formula	space group	method	average volume per atom [Å3/atom]	observed
MgSO3	Pnma	r2SCAN	10.8	-
YZr3Ir2	Pmc21	r2SCAN	21.4	-
MgHgS2	I-42d, No. 122	HSEsol	23.6	-
beta-potassium silyl	Pnma, No. 62	HSE06	16.4	volume = 16.26 Å³/atom (diffraction)
Ag2ZnGeTe4	I-4, No. 82	r²SCAN+rVV10	30.0	-
TmSc4Ag5	P4/mmm	r2SCAN	20.4	-
HfSe2S	P21/m	r²SCAN+rVV10	22.3	-
double perovskite Sr2CdWO6	P21/c, No. 14	r2SCAN	13.7	-
Pb3V2O8 (lead(II) orthovanadate)	C2, No. 5	HSE06	16.0	Pb3V2O8 (R-3m): volume = 16.27 Å³/atom (diffraction)
BaZnOTe	P3m1, No. 156	r2SCAN	25.7	-
K3Ca2Cl7	Cmc21, No. 36	r2SCAN	30.2	-
Zr4AlC2	Cmcm, No. 63	r2SCAN	16.7	-
Ni6Zn2C	P4/mmm	r2SCAN	10.6	-
InSb2Se3	C2/m, No. 12	HSE06	30.5	-
Ti4GaAlN2	P-6m2, No. 187	r2SCAN	13.0	-
U3Ru4P4	Immm, No. 71	r2SCAN	16.0	-
La2FeO6	P-1, No. 2	r2SCAN	14.9	-
Cu2HgSiSe4	I-42m, No. 121	r²SCAN+rVV10	22.2	-
Sc3Sn7	Cmmm, No. 65	r2SCAN	23.7	-
Magnéli phase V5O9	-	r²SCAN+U	10.1	volume = 10.09 Å³/atom (diffraction)
V5P3	P63/mcm, No. 193	r2SCAN	12.4	-
BaCo2Ge2	I4/mmm	PBEsol	18.8	-
Zr4BN3	R-3m	r2SCAN	12.7	-
Fe2B2O5	P-1	r²SCAN+U	10.1	-
HfNF	P21/c	r2SCAN	12.4	-
Sc6NbO12	R-3, No. 148	r2SCAN	11.4	-
Y2Pt3Ge5	Cmc21, No. 36	r2SCAN	18.3	-
LiMgAlH6	P321, No. 150	r²SCAN+rVV10	8.7	-
FeCo2	P4/mmm, No. 123	r2SCAN	11.2	-
KBaGa	P-3m1, No. 164	PBEsol	47.1	-
AsO2 (arsenic dioxide)	Pnma, No. 62	HSE06+D3	13.4	volume = 13.63 Å³/atom (diffraction)
BiInSeS2	Pnma, No. 62	vdW-DF-cx	24.4	-